Simulation summary

- TlAlTe2 in Pnma, no spin: r²SCAN calculated lowest direct bandgap 1.89 eV
- NiS4 in P-1: r²SCAN+rVV10 calculated lowest direct bandgap 0.59 eV
- IrVO4 in Pc: HSE06 calculated lowest direct bandgap 0.71 eV
- trigonal YOF: HSE06 calculated lowest direct bandgap 6.64 eV; vs experiment: band gap 7.2 eV (powder)
- Sb2(NH3)NH3Cl10 in P1: r²SCAN+D4 calculated lowest direct bandgap 1.99 eV
- CdSiAs2 in C222: HSE06 calculated lowest direct bandgap 1.08 eV; vs experiment: CdSiAs2 (I-42d): band gap 1.52 eV
- Ba2AsI in R-3m: HSE06 calculated lowest direct bandgap 1.81 eV
- Li5(CN2)N in P3m1, no spin: r²SCAN calculated lowest direct bandgap 2.91 eV
- CsCoFeO4 in P31c: r²SCAN+U calculated lowest direct bandgap 1.76 eV
- β-NaVO3 in Pnma: r²SCAN calculated lowest direct bandgap 3.49 eV; vs experiment: NaVO3 (C2/c): band gap 3.1 eV (powder, 295 K, diffuse reflectance)
- MgCoWCl7 in C2/m: r²SCAN+U+rVV10 calculated lowest direct bandgap 1.93 eV
- NaCuSe in P63mc: r²SCAN calculated lowest direct bandgap 0.25 eV
- Mg2SiSe4 in I-4: HSEsol calculated lowest direct bandgap 3.32 eV, calculated density 3.74 g/cm^3, formation energy ΔEcp relative to the most competing phases 76 meV/atom
- Rb2K4Kr3Te3 in I4/mmm: HSE06 calculated lowest direct bandgap 3.10 eV
- Cu2ZnGeSe4 in P-42m: HSEsol calculated lowest direct bandgap 0.69 eV, calculated density 5.67 g/cm^3, formation energy ΔEcp relative to the most competing phases 18 meV/atom; vs experiment: Cu2ZnGeSe4 (tetragonal): density 5.48 g/cm³; Cu2ZnGeSe4 (I-4): band gap 1.38 eV (powder, diffuse reflectance)
- CoF3 in P21/c: r²SCAN+U calculated lowest direct bandgap 2.50 eV